Computed values

alpha-MoSi2 (space group I4/mmm), uniaxial [110] strain of +1.6% by DFT-PBEsol → DOS near E_F (about ±0.2 eV) 0.082 states/eV per atom, E_strained − E_unstrained 4.670 meV per atom, applied uniaxial stress (σ > 0 for tension) 6.886 GPa
In2NiCo (space group P4/mmm) by DFT-PBEsol → ΔE_f -0.01 eV atom⁻¹
Au3Ni3Mn2 (space group P-4m2) by MACE-MPA-0 (machine-learned potential) → VRH shear modulus G 52.38 GPa, E_Hill 140.5 GPa, elastic stiffness c11 183.3 GPa, elastic stiffness c12 140.7 GPa, elastic stiffness c13 120.4 GPa, elastic stiffness c33 200.8 GPa
ScSn2BiO6 (space group Imm2), -4.5% biaxial strain in the (001) plane, other dimensions held by DFT-PBE → ⟨d_NN⟩ 2.050 angstrom, minimum first-shell distance around O 1.962 angstrom, first-shell O bond distance (max.) 2.210 angstrom
theta-Al2O3 (space group C2/m) by rigid-ion Morse (force field) (remark: without LO-TO splitting) → ω_max(Γ) 933 1/cm; vs lab value: Al2O3 (corundum, R-3c): highest zone-centre phonon = 751 cm⁻¹ (ceramic, Raman backscattering)
ZrHf3Se8 (space group P-1) by r2SCAN+rVV10 (remark: doubtful: it includes the strain energy of another functional's geometry) → energy relative to the ordered C2/m structure -0.033 meV per atom
Ni2YB2Ge (space group I4/mmm) by DFT-PBEsol → ΔE_f -0.20 eV atom⁻¹
TiO2-II by PET-OMat-S (machine-learned potential) → atomic volume 10.5 A^3/atom; vs lab value: TiO2 (P42/mnm): volume = 10.40 Å³/atom (diffraction)
AlGa2AsSb2 (space group P3m1) by PET-OMat-S (machine-learned potential) → atomic volume 27.8 A^3/atom
MnEuO2 (space group R-3m) by DFT-PBE (remark: not the ground state) → a-axis length 3.422 angstrom, lattice constant c 16.06 angstrom, density ρ 7.309 g cm⁻³, ⟨d_NN⟩ 2.351 angstrom, minimum first-shell distance around O 2.313 angstrom, first-shell O bond distance (max.) 2.464 angstrom
double perovskite NbYBa2O6 by HSE06@PBE → calculated electronic band gap 4.83 eV; vs lab value: band gap = 3.8 eV (powder, diffuse reflectance)
GeSi3C3Sn (space group P3m1), +1.5% biaxial strain in the (10-10) plane, other dimensions held by CHGNet 0.3.0 (machine-learned potential) → E_strained − E_unstrained 6.013 meV per atom, ⟨σ_∥⟩ (tension positive) 4.709 GPa
HfSSe, sheet, under an in-plane biaxial strain of +0.5% by DFT (LDA) → E_strained − E_unstrained 0.259 meV per atom, average in-plane stress (tensile positive) 0.475 N/m
Nb3Co2KO10 (space group P4/mmm) by PBE+U → ΔE_f -2.27 eV atom⁻¹
Hf3ZrSi8 (space group Amm2) by DFT-PBEsol (remark: doubtful: it includes the strain energy of another functional's geometry) → ΔE_f -0.68 eV atom⁻¹
Cd2Ni3Co3N2 (space group P4mm) by DFT (r2SCAN) (remark: doubtful: it includes the strain energy of another functional's geometry) → ΔE_f -0.02 eV atom⁻¹
gamma-Li3AsO4 by DFT (LDA) → calculated electronic band gap 4.13 eV
Sn4RuCo (space group P4/mmm) by MACE-MPA-0 (machine-learned potential) → elastic stiffness c44 29.27 GPa, Hill-averaged Poisson ratio 0.357, longitudinal sound velocity v_l (polycrystalline) 3.958 km s⁻¹, transverse acoustic velocity v_T in polycrystalline form 1.869 km s⁻¹, Debye temperature from elastic wave velocities 228.8 K
Fe2BaP2O8 (space group P-1) by HSEsol → calculated electronic band gap 2.73 eV; vs lab value: Fe2BaP2O8 (R-3): optical gap = 1.5 eV (optical spectroscopy)
Sn2CdPb3S6 (space group Cmmm), biaxial ε_∥ = -1.5%, (100) plane by DFT (r2SCAN) → atomic volume 24.4 A^3/atom
Pb4CoNd (space group Cmcm) by DFT-PBE → atomic volume 26.7 A^3/atom
CuSn2CdO4 (space group Pmm2), at p = 6 GPa by PBE+D3(BJ) → DOS near E_F (about ±0.2 eV) 0.480 states/eV per atom
SnGe3 (space group P63mc), +1.5% uniaxial strain along [0001] by PET-OMat-S (machine-learned potential) → atomic volume 27.3 A^3/atom
AlInPAs (space group Pmm2) by DFT (LDA) → ΔE_f -0.36 eV atom⁻¹
defect chalcopyrite Ga2CdTe4 (space group I-4), (001) plane strained biaxially by +3.6%, remaining dimensions unchanged by DFT-PBEsol → E_strained − E_unstrained 14.08 meV per atom, ⟨σ_∥⟩ (tension positive) 1.903 GPa
ZnMg2O3 (space group C2/m), biaxial ε_∥ = -1%, (001) plane by rigid-ion Morse (force field) → E_strained − E_unstrained 2.078 meV per atom, ⟨σ_∥⟩ (tension positive) -3.634 GPa
AlInN2 (space group P-4m2) by PET-OMat-S (machine-learned potential) → VRH shear modulus G 80.39 GPa, E_Hill 205.1 GPa, elastic stiffness c11 285.5 GPa, elastic stiffness c12 50.00 GPa, elastic stiffness c13 121.8 GPa, elastic stiffness c33 212.4 GPa
GaAl3O6 (space group R-3), biaxial ε_∥ = -1%, (0001) plane by DFT-PBEsol → a-axis length 4.782 angstrom, lattice constant c 26.44 angstrom, density ρ 4.693 g cm⁻³, ⟨d_NN⟩ 1.858 angstrom, minimum first-shell distance around Al 1.842 angstrom, first-shell Al bond distance (max.) 1.982 angstrom
AlB7N8 (space group Cm), at p = 2 GPa by GLLB-SC (remark: doubtful) → hole eff. mass (directional harmonic avg.) 1.177 m0
InGa3N2As2 (space group Pm), +1% uniaxial strain along [010], other dimensions held by MACE-MPA-0 (machine-learned potential) → E_strained − E_unstrained 0.602 meV per atom, applied uniaxial stress (σ > 0 for tension) 1.071 GPa
HfNiGe2 (space group Pmn21) by DFT-PBEsol → ΔE_f -0.43 eV atom⁻¹
cubic HfPbO3 by DFT (r2SCAN) → calculated min. direct gap 2.906 eV; vs lab value: HfPbO3 (perovskite, Pbam): band gap = 3.4 eV (optical measurement)